Simulation summary

With r²SCAN, we obtain for ordered In1.5Al0.5O3 (#146) (remark: doubtful: it includes the strain energy of another functional's geometry) a formation energy of -2.13 eV/atom.
With PBEsol, we obtain for In2GaPAs2 (#71) a formation energy of -0.02 eV/atom.
With SevenNet-0 (machine-learned potential), we obtain for GeTiO4 (#164) (ordered, space group P-3m1, 62% unlike pairs) a formation energy of -2.33 eV/atom.
Calculations on CuAu-ordered Ga0.5Al0.5N (#115) with PET-OMat-S (machine-learned potential) yield a formation energy of -0.98 eV/atom.
Calculations on Ti3SSe5 (P3m1) with r2SCAN+rVV10 (remark: doubtful: it includes the strain energy of another functional's geometry) yield a formation energy of -1.34 eV/atom.
Calculations on ordered Hf0.5Zr0.5O2 (#14) with PBE yield a formation energy of -3.48 eV/atom.
Calculations on YNi2F8 (#121) with PBE+U yield a formation energy of -2.89 eV/atom.
With PBE, we obtain for PdCo3Si4 (#6) a formation energy of -0.52 eV/atom.
With vdW-DF-C09, we obtain for LuInTe2 (#140) (remark: doubtful: it includes the strain energy of another functional's geometry) a formation energy of -0.73 eV/atom.
With r²SCAN, we obtain for ordered InSb0.75P0.25 (#215) a formation energy of -0.24 eV/atom.
Calculations on Sr2MgWSe6 (#87) with PBEsol yield a formation energy of -1.00 eV/atom.
With PBEsol, we obtain for SrRuNO2 (#123) (remark: doubtful: it includes the strain energy of another functional's geometry) a formation energy of -1.27 eV/atom.
With PET-OMat-S (machine-learned potential), we obtain for Mg3ReH7 (#194) a formation energy of -0.26 eV/atom.
Calculations on PtSi (#198) with AM05 (remark: doubtful: it includes the strain energy of another functional's geometry) yield a formation energy of -0.54 eV/atom. Experimentally, PtSi (Pnma) has a formation enthalpy of -120 kJ/mol (298.15 K).
Calculations on BaSrPb2O6 (#44) with PBEsol yield a formation energy of -1.82 eV/atom.
With LDA, we obtain for CrCoAs (#129) a formation energy of -0.16 eV/atom.
With PBE, we obtain for Ni7Ga2Ge2 (#187) a formation energy of -0.29 eV/atom.
Calculations on ordered Ge0.125Si0.875 (#38) with r²SCAN yield a formation energy of 0.00 eV/atom.
With PBE+D3(BJ), we obtain for ordered InSe0.5S0.5 (#164) a formation energy of -0.53 eV/atom.
Calculations on In2GaSb3 (#44) with SevenNet-0 (machine-learned potential) yield a formation energy of -0.12 eV/atom.
Calculations on CoAu4 (#2) with PBEsol yield a formation energy of 0.16 eV/atom.
With PBEsol+D3(BJ), we obtain for BaAgBi (P63/mmc) (remark: doubtful: it includes the strain energy of another functional's geometry) a formation energy of -0.65 eV/atom.
Calculations on In2PtBi2 (#15) with PBE yield a formation energy of -0.19 eV/atom.
With rev-vdW-DF2, we obtain for TiMo3Se8 (#187) a formation energy of -0.76 eV/atom.